Simulation summary

We ran r2SCAN on tetragonal Nb₂MoO₇ (I4̄m2) and found that its atomic volume is 13.5 Å³/atom. When tetragonal BaPd₂Bi₂ (P4/nmm) is calculated with r2SCAN+rVV10, the atomic volume is 26.1 Å³/atom. We ran r2SCAN on tetragonal Na₂MgSnS₄ (I4̄) and found that its atomic volume is 25.6 Å³/atom. We ran r2SCAN+rVV10 on KNa4In2 (Pmmn) and found that its atomic volume is 33.6 Å³/atom. We ran r2SCAN on hexagonal MgBeSi₂C₃ (P6₃/mmc) and found that its atomic volume is 9.7 Å³/atom. We ran PBE on hexagonal Ba₂W₃P₃ (P6̄m2) and found that its atomic volume is 23.0 Å³/atom. We ran PBEsol on monoclinic BaB₂C₅ (C2) and found that its atomic volume is 13.2 Å³/atom. We ran PBEsol on SrGa8 (I4/mmm) and found that its atomic volume is 19.5 Å³/atom. When orthorhombic RbH (Cmcm) is calculated with HSE06, the atomic volume is 25.7 Å³/atom. In experiments on RbH (Fm-3m), the volume is 27.50 Å³/atom (diffraction). When AgBiSBr2 (Cmcm) is calculated with optB86b-vdW, the atomic volume is 25.9 Å³/atom. When HfAuBe (P-62m) is calculated with r2SCAN, the atomic volume is 16.1 Å³/atom. When tetragonal Na₁₃Y₃C₂P₂ (P4/mmm) is calculated with r2SCAN, the atomic volume is 31.6 Å³/atom. When monoclinic Li₂BiO₂(OH) (P2₁/m) is calculated with r2SCAN+D4, the atomic volume is 11.6 Å³/atom. When hexagonal Ba₃TcN₃ (P6₃/m) is calculated with r2SCAN+rVV10, the atomic volume is 23.2 Å³/atom. When hexagonal LuAuO₂ (P6₃/mmc) is calculated with r2SCAN, the atomic volume is 15.6 Å³/atom. We ran r2SCAN on rhombohedral HgIn₂Ga (R3̄m) and found that its atomic volume is 24.2 Å³/atom. We ran r2SCAN on tetragonal Th₂NiC₂ (I4/mmm) and found that its atomic volume is 17.5 Å³/atom. When rhombohedral Ba₂NH (R3̄m) is calculated with r2SCAN, the atomic volume is 23.5 Å³/atom. When Tl4BaV2O8 (I422) is calculated with r2SCAN, the atomic volume is 19.9 Å³/atom. We ran r2SCAN+rVV10 on orthorhombic Sr₂PbO₃ (Imm2) and found that its atomic volume is 17.2 Å³/atom. When trigonal Ca₂LaP₂ (P3̄m1) is calculated with optB86b-vdW, the atomic volume is 31.2 Å³/atom. When trigonal Al₂B (P3̄m1) is calculated with r2SCAN, the atomic volume is 12.6 Å³/atom. We ran r2SCAN on cubic Be₃WN₄ (P4̄3m) and found that its atomic volume is 8.9 Å³/atom. We ran rev-vdW-DF2 on orthorhombic GeIBr (Pmmn) and found that its atomic volume is 32.9 Å³/atom. We ran r2SCAN+rVV10 on CsCl-type SnTe and found that its atomic volume is 28.6 Å³/atom. When SnTe (Fm-3m) is measured, the volume is 31.11 Å³/atom (diffraction). We ran r2SCAN+rVV10 on Sc2InC (P63/mmc) and found that its atomic volume is 18.4 Å³/atom. We ran r2SCAN on orthorhombic Sr₂Ca₃Ge₃ (Fmmm) and found that its atomic volume is 29.6 Å³/atom. When rhombohedral K₄BeP₂ (R3̄m) is calculated with HSE06, the atomic volume is 32.2 Å³/atom. Experimentally, it has a volume of 32.36 Å³/atom (diffraction). We ran r2SCAN on K2Si4O9 (P63/m) and found that its atomic volume is 12.0 Å³/atom. In the lab, it shows a volume of 12.00 Å³/atom (diffraction). We ran r2SCAN on tetragonal CsRu₂Sb₂ (I4/mmm) and found that its atomic volume is 28.4 Å³/atom. We ran r2SCAN on hexagonal Lu₂SnC (P6₃/mmc) and found that its atomic volume is 20.5 Å³/atom. When cubic SbP (Fm3̄m) is calculated with r2SCAN, the atomic volume is 22.0 Å³/atom.